orthorhombic ordered Hg$_{0.6}$Zn$_{0.4}$Te in Imm2 by GGA-PBEsol → lowest optical phonon frequency at Γ (imaginary shown as negative) 21.63 cm-1, mean κ$_{lat}$ (T = 300 K) 1.371 W/(m·K), average κ$_L$ at 300 K (isotopically pure) 1.376 W/(m·K)
monoclinic VFe intermetallic in C2/c by GGA-PBEsol → D(E) averaged from about 0.4 eV below to about 0.4 eV above E$_F$ 1.139 states/eV per atom, spin polarization near the Fermi level 21.62 %, highest Γ-point phonon frequency of the simulation cell 333.0 cm-1, maximum atom-resolved spin moment 1.011 μ_B [measured: VFe (Pm-3m): ordered moment = 0.91 μB (for Fe, ordered alloy, average Fe moment)]
cubic ordered InSb$_{0.25}$P$_{0.75}$ in P$\bar{4}$3m by r2SCAN meta-GGA → ρ$_{calc}$ 5.006 g/cc, mean distance to the closest neighbouring atom 2.610 Å, lattice parameter along the a axis 6.069 Å, average distance between P and its 4 nearest neighbours 2.590 Å, average distance between Sb and its 4 nearest neighbours 2.751 Å
rocksalt CrN by HSE06 hybrid DFT → volume 9.1 Å3/atom [measured: volume = 8.92 Å³/atom (diffraction)]
Nb8Ta3W in C2/m by GGA-PBEsol → average distance between W and its 8 nearest neighbours 2.803 Å, average distance between Ta and its 8 nearest neighbours 2.828 Å
orthorhombic VWIrNi intermetallic in Pmmm by HSE06 hybrid DFT → E$_{form}$ -0.27 eV atom⁻¹
trigonal AlSiP in P3m1 by GW (G₀W₀@PBE) → computed minimum direct band gap 2.607 eV
trigonal ordered Zr$_{0.5}$Ti$_{0.5}$C in P$\bar{3}$m1, same cell size and shape as ZrTiN$_2$ by HSE06 hybrid DFT → D(E) averaged from about 0.2 eV below to about 0.2 eV above E$_F$ 0.120 states/eV per atom
In3GaAl2Sb6 in P-4m2 by HSE06 hybrid DFT → computed VBM–CBM gap 0.89 eV
Sc2B3N5 in I-4m2, at 2 GPa by r2SCAN meta-GGA (remark: without LO-TO splitting) → highest-frequency Γ mode without LO–TO splitting 1055 cm-1
orthorhombic KTiF$_5$ (potassium titanium fluoride) in Immm by BLYP+U → volume 19.4 Å3/atom
monoclinic Sr$_5$Ca$_3$N$_4$Se in Cm by GGA-PBEsol → bulk modulus K 44 GPa
triclinic ordered InTe$_{0.5}$S$_{2.5}$ in P1 by MVS (remark: doubtful) → hole effective mass (harmonic mean over directions) 3.022 m_e
tetragonal Ba$_2$ZnTe$_2$F$_2$ in P$\bar{4}$m2 by GGA-PBEsol (remark: without LO-TO splitting) → highest-frequency Γ mode without LO–TO splitting 255 cm-1
tetragonal Al$_6$PAs$_5$ in P$\bar{4}$m2, under 2 GPa pressure by GW (G₀W₀@r²SCAN) → computed VBM–CBM gap 2.14 eV
trigonal CdHg$_2$ZnTe$_4$ (cadmium mercury zinc telluride) in P3m1 by HSE06 hybrid DFT → E$_{form}$ -0.43 eV atom⁻¹
PtGeTe in P213 by GW (G₀W₀@r²SCAN) → computed VBM–CBM gap 0.79 eV
Au2GeSSe2 in Cmc21 by GGA-PBEsol (remark: without LO-TO splitting) → highest-frequency Γ mode without LO–TO splitting 375 cm-1
tetragonal MgCdZn$_2$S$_4$ (magnesium cadmium zinc sulfide) in P$\bar{4}$2m by PET-OMAD-S (machine-learned potential) → volume 21.3 Å3/atom
monoclinic Sb$_3$GaSe$_3$STe$_2$ in Cm by PET-OMAD-S+D3(BJ) (machine-learned potential) → volume 25.2 Å3/atom
tetragonal BaMg$_2$Cu$_2$ intermetallic in I4/mmm, [001] axis strained uniaxially by +1.5% by GGA-PBEsol (remark: doubtful) → elastic strain energy 0.485 meV/atom
tetragonal AgIr$_2$Cu intermetallic in P4/mmm by DFT-LDA → D(E) averaged from about 0.2 eV below to about 0.2 eV above E$_F$ 1.477 states/eV per atom, mean Fermi speed 3.217 10⁵ m/s
Rb2AuF in Cmcm by PET-MAD-S 1.6 (machine-learned potential) → E$_{form}$ -1.53 eV atom⁻¹
monoclinic Zn$_7$Se$_4$S$_2$Te in Cm by PET-OMAD-S (machine-learned potential) → E$_{form}$ -0.66 eV atom⁻¹